Calculated properties

Formula; Symmetry; Case; Method; Remark; Result; experiment
rhombohedral Y2Sc2Al3N7; R-3m, rhombohedral; O incorporated on the N sublattice (ON) (next to 6 Al), O doping level: 14.3%; GGA-PBE; -; "mean distance from the doped site to its 6 nearest neighbours 2.282 Å; change in volume per atom 2.281 %"; -
(0001) 2H-gold surface; -; 4.8-Å-thick slab; GGA-PBE; doubtful; density of states within about 0.2 eV of the Fermi level 0.314 states/eV per atom; -
diamond cubic silicon; Fd-3m, cubic; P at a substitutional site (PSi), 1 in every 32 substituted; GGA-PBEsol; -; "lattice constant a 5.420 Å; mean distance from the doped site to its 4 nearest neighbours 2.331 Å; change in volume per atom -0.871 %"; -
Ga2Cu; -; film with its surfaces parallel to the (110) planes, thickness of about 10 Å, with substitution of the outermost Ga by In; GGA-PBEsol; -; "mean distance to the nearest neighbour 2.492 Å; height between the outermost atoms 8.835 Å; distance from a replaced site to the nearest atom of the rest of the film 2.568 Å"; -
(100) tetragonal BaAg2As2 surface; I4/mmm, tetragonal; 6.7-Å-thick slab; GGA-PBE; -; density of states within about 0.2 eV of the Fermi level 0.419 states/eV per atom; -
zinc blende beryllium selenide; F-43m, cubic; -; GGA-PBEsol; -; "lattice constant a 5.135 Å; density 4.317 g/cm³; mean distance to the nearest neighbour 2.223 Å; mean distance from Se to its 4 nearest neighbours 2.223 Å"; a = 5.139 Å (sphalerite, 298 K), density 4.315 g/cm³ (sphalerite)
rhombohedral Rb2Sn2O3; R-3m, rhombohedral; -; PW91; -; calculated band gap 1.06 eV; -
monoclinic Hf2Ta3; C2/m, monoclinic; -; GGA-PBEsol; -; density of states within about 0.2 eV of the Fermi level 1.309 states/eV per atom; -
(010) double perovskite MgLa2TiO6 surface; -; 8.4-Å-thick slab; GGA-PBEsol; -; ionization energy 5.89 eV; -
CsCl-type nickel monoaluminide; -; -; MACE-MPA-0 (machine-learned potential); -; formation energy -0.66 eV per atom; formation enthalpy -0.64 eV/atom (thermochemical measurement)
rhombohedral BiSbTe3; R3m, rhombohedral; isolated sheet, 2-layer stack; PBE+D3(BJ); doubtful; ionization energy 4.76 eV; -
monoclinic HfZrTiN3; C2, monoclinic; C incorporated on the N sublattice (CN) (site 2 of 3), 1 in every 15 substituted; GGA-PBEsol; -; substitution energy 1.67 eV; -
orthorhombic LaY2AlO6; Cmc21, orthorhombic; -; SevenNet-0 (machine-learned potential); -; formation energy -3.44 eV per atom; -
hafnium titanate (HfTiO4); -; film with its surfaces parallel to the (100) planes, thickness of about 8 Å, with substitution of the outermost O by Se; GGA-PBEsol; -; ionization energy 7.03 eV; -
triclinic Ga8Al2AsP3Sb6; P1, triclinic; -; GGA-PBE; -; mean distance from P to its 4 nearest neighbours 2.444 Å; -
TaNbP2; Pc; (010) surface, 14.1 Å film; GGA-PBEsol; -; surface energy 2.55 J/m²; -